rVV10 run on ZnS2C2O6F6 (R-3, No. 148) finished: volume = 12.9 Å³/atom
hybrid DFT (HSE06) run on ZnAlBSe4 (I-4, No. 82) finished: volume = 22.0 Å³/atom
hybrid DFT (HSE06) run on ZrNi2Si2 (I4/mmm, No. 139) finished: volume = 13.5 Å³/atom; vs expt.: volume 13.61 Å³/atom (diffraction)
DFT (PBEsol) run on KDyTe2 (R-3m, No. 166) finished: volume = 34.4 Å³/atom
TM run on VRuFe4 (F-43m) (remark: doubtful) finished: volume = 11.7 Å³/atom
DFT (PBEsol) run on MgZnO2 (Cmmm, No. 65), 1.5 GPa finished: volume = 12.2 Å³/atom
DFT (r2SCAN) run on ScAlSi (P-62m, No. 189) finished: volume = 17.1 Å³/atom
PBEsol+D3(BJ)-ATM run on Al3BPAsSb2 (Amm2, No. 38) finished: volume = 21.9 Å³/atom
DFT (r2SCAN) run on CdNi (R-3m) finished: volume = 15.2 Å³/atom; vs expt.: CdNi (Fd-3m): volume 15.39 Å³/atom (diffraction)
r2SCAN+SOC run on In2Al2SbAs3 (P-4m2, No. 115), +0.75% [001] uniaxial strain finished: volume = 27.0 Å³/atom
DFT (r2SCAN) run on AlAs (P4_2/mnm, No. 136) finished: volume = 23.9 Å³/atom; vs expt.: AlAs (F-43m): volume 22.67 Å³/atom (diffraction)
DFT (r2SCAN) run on Al4SiGe3P4 (Cm, No. 8), biaxially strained by -2% in the (001) plane finished: volume = 20.6 Å³/atom
DFT-LDA run on Bi2GeTe4 (C2/m) finished: volume = 31.9 Å³/atom; vs expt.: Bi2GeTe4 (R-3m): volume 29.61 Å³/atom (diffraction)
hybrid DFT (HSE06) run on D022 VAl3 finished: volume = 14.4 Å³/atom
r2SCAN+rVV10 run on Zn5SeTe4 (I-4) finished: volume = 26.9 Å³/atom
HISS run on LaCuGa3 (Fmm2, No. 42) finished: volume = 19.1 Å³/atom; vs expt.: LaCuGa3 (I4mm): volume 19.17 Å³/atom (293 K, diffraction)